DFT results

1. AlCo [Pm-3m], on the lattice of TiCo: optB86b-vdW total magnetic moment per atom 0.00 μB/atom
2. titanium zirconium niobium silicide (TiZr$_2$NbSi$_4$) [Pmmm], -1.2% (001) biaxial strain: PBE mean density of states in a window of roughly ±0.2 eV centred on E$_F$ 0.475 states/eV per atom
3. tin lead silicide (Sn$_2$PbSi) [Pmm2]: PET-OMat-S (machine-learned potential) (remark: without LO-TO splitting) top zone-centre optical mode 287 1/cm
4. titanium tin carbide (Ti$_5$SnC$_6$) [C2/m], cell parameters taken from Ti$_5$SnN$_6$: PBE mean density of states in a window of roughly ±0.4 eV centred on E$_F$ 0.203 states/eV per atom
5. Cs$_2$CdTe$_2$O$_6$ [R$\bar{3}$m]: PBEsol volume per atom 19.9 Å3/atom
6. cubic BAs [F-43m]: PW91 effective mass of electrons 0.30 m₀
7. HgZnCl4, sheet, +3% uniaxial strain in its plane, at right angles to a shortest lattice vector, other dimensions held: PBE computed direct band gap 2.510 eV
8. ZrGa$_2$ intermetallic [Fddd], cell parameters taken from ZrSn$_2$: PBEsol mean density of states in a window of roughly ±0.2 eV centred on E$_F$ 1.079 states/eV per atom
9. SnBiSbTe$_4$ [R3m]: rev-vdW-DF2 volume per atom 33.3 Å3/atom
10. α-Co: LDA mean density of states in a window of roughly ±0.2 eV centred on E$_F$ 0.911 states/eV per atom, electron spin polarization in an energy window around E$_F$ -62.36 %, highest spin magnetic moment among all atomic sites 1.606 μ_B; vs observed: ordered moment = 1.71 μB (powder, for Co)
11. mercury zinc telluride (HgZnTe$_2$) [P$\bar{4}$m2], uniaxial strain ε = -3% along [001]: Stillinger-Weber (force field) (remark: without LO-TO splitting) top zone-centre optical mode 262 1/cm
12. indium gallium aluminum antimonide (InGa$_2$AlSb$_4$) [Cm], uniaxial strain ε = +1% along [100]: PBE volume per atom 31.8 Å3/atom